## monoclinic Al2ScB3N6 in Cm, no. 8, V_B⁰ defect (site 2 of 3), supercell size: 36 atoms, reference: pure elements
PBEsol results
defect formation energy: 4.4 eV

## tetragonal MoCaO4(110) slab in I4_1/amd, no. 141, 10.4 Å thick
r2SCAN results
E_surf: 0.6 J m⁻²

## orthorhombic TiZr2GeO8(100) slab in Cmmm, no. 65, 9.9 Å thick
TASK results
calculated band gap E_g: 2.1 eV

## orthorhombic InAuPd5Sb in Amm2, no. 38
PBEsol results
cell volume per atom: 16 Å3/atom

## L12 Ni3Mn in Pm-3m, no. 221, Sc_Ni defect, 1 out of 24
PBEsol results
density of electronic states g(E) within roughly 0.4 eV on either side of the Fermi level: 1.046 states/eV per atom
spin polarization around the Fermi energy: 17.36 %
max. atomic spin moment m_s: 3.100 μ_B

## monoclinic Ga2AgPd8(110) slab in C2/m, no. 12, 3.8 Å thick
HSE06 results
calculated band gap E_g: 0.0 eV

## monoclinic AuRuIr2Ca2 in C2/m, no. 12
PET-OMat-S (machine-learned potential) results
Hill shear modulus: 47.23 GPa
Young's modulus (Voigt–Reuss–Hill average): 126.5 GPa
ν_VRH: 0.339
longitudinal wave velocity of the polycrystalline aggregate: 4.148 km/s
shear sound speed (polycrystalline): 2.046 km/s
θ_D from elastic constants: 257.6 K

## tetragonal GaAu2Y3(110) slab in P4/mmm, no. 123, 5.0 Å thick
HISS results
E_vac − E_F: 3.4 eV

## rhombohedral Sc2GeTe(11-20) slab in R3m, no. 160, 7.9 Å thick
PBEsol results
average nearest-neighbor distance: 2.672 Å
vertical distance between the film's topmost and bottommost nuclei: 6.300 Å
smallest interatomic separation: 2.567 Å

## monoclinic Al2Ga2Mn3(100) slab in C2/m, no. 12, 12.1 Å thick
r2SCAN results
average nearest-neighbor distance: 2.607 Å
vertical distance between the film's topmost and bottommost nuclei: 11.49 Å
smallest interatomic separation: 2.551 Å

## In3Al5PAs7 in Pm, neutral As-on-In antisite (site 2 of 3), 32-atom cell
r2SCAN results
average outward displacement of the defect's nearest neighbors: 0.003 Å
largest displacement of a host atom: 0.026 Å

## plumboselite (Pb3SeO5), In_Se defect, 1 out of 4
r2SCAN+rVV10 results
length of lattice vector a: 10.88 Å
unit-cell parameter b: 10.46 Å
cell parameter along the c axis: 5.682 Å
doped-site bond distance d_avg, averaged over the 3 nearest neighbours: 2.037 Å
atomic volume change ΔΩ/Ω_0: 0.786 %

## orthorhombic Ag3NiCo4 in Cmmm, no. 65
HSE06 results
magnetic moment: 1.1 μ_B/atom

## orthorhombic Nb2ZrP in Cmcm, no. 63, Ta_Nb defect, 1 out of 12
r2SCAN results
length of lattice vector a: 3.537 Å
unit-cell parameter b: 9.975 Å
cell parameter along the c axis: 8.017 Å
doped-site bond distance d_avg, averaged over the 11 nearest neighbours: 2.915 Å
atomic volume change ΔΩ/Ω_0: -0.112 %

## Cd2STe in R3m, (11-20) surface, 8.7 Å film
LDA results
IP: 5.7 eV

## monoclinic HfSc2Ca3As6(010) slab in C2/m, no. 12, 17.7 Å thick
optPBE-vdW results
density of electronic states g(E) within roughly 0.2 eV on either side of the Fermi level: 0.256 states/eV per atom

## monoclinic Ni3RhRu in Cm, no. 8
PBEsol results
density of electronic states g(E) within roughly 0.4 eV on either side of the Fermi level: 1.460 states/eV per atom

## B20 NiSi in P213, Pd substituting for Si, 1 in 16
PBEsol results
density of electronic states g(E) within roughly 0.4 eV on either side of the Fermi level: 0.333 states/eV per atom

## Heusler Co2MnGe
r2SCAN results
density of electronic states g(E) within roughly 0.4 eV on either side of the Fermi level: 0.385 states/eV per atom
spin polarization around the Fermi energy: 56.76 %
max. atomic spin moment m_s: 3.242 μ_B
measured: ordered moment 3.25 μB (for Mn, XMCD)

## tetragonal MnY2Se4 in I4_1/amd, no. 141, Fe_Mn defect, 1 out of 4
HSE06 results
remark: doubtful
calculated maximum bandgap in the neighbourhood of the Fermi energy: 1.611 eV
calculated E_LUMO − E_HOMO: 1.611 eV

## monoclinic CoPSe in P2_1/c, no. 14, S_P defect, 1 out of 8
r2SCAN results
length of lattice vector a: 5.804 Å
unit-cell parameter b: 5.578 Å
cell parameter along the c axis: 5.748 Å
doped-site bond distance d_avg, averaged over the 4 nearest neighbours: 2.273 Å
atomic volume change ΔΩ/Ω_0: 0.593 %

## orthorhombic RhNb(110) slab in Pmma, no. 51, 6.5 Å thick
PET-MAD-S 1.6 (machine-learned potential) results
E_surf: 2.7 J m⁻²

## monoclinic Co2RhFeN in P2/m, no. 10, O_N defect, 1 out of 6
PBEsol+DMFT results
largest long-lived d-shell local moment in the paramagnetic state: 2.583 μ_B
highest instantaneous on-site magnetic moment of the d electrons: 2.828 μ_B

## orthorhombic K2TeI3Br in Fmm2, no. 42
HSE06 results
Hill shear modulus: 3.75 GPa
Young's modulus (Voigt–Reuss–Hill average): 9.73 GPa
K2TeI4–K2TeBr4 mixing energy (I4/mmm endmembers as reference): 5.307 meV atom⁻¹
ν_VRH: 0.295
longitudinal wave velocity of the polycrystalline aggregate: 1.901 km/s
shear sound speed (polycrystalline): 1.024 km/s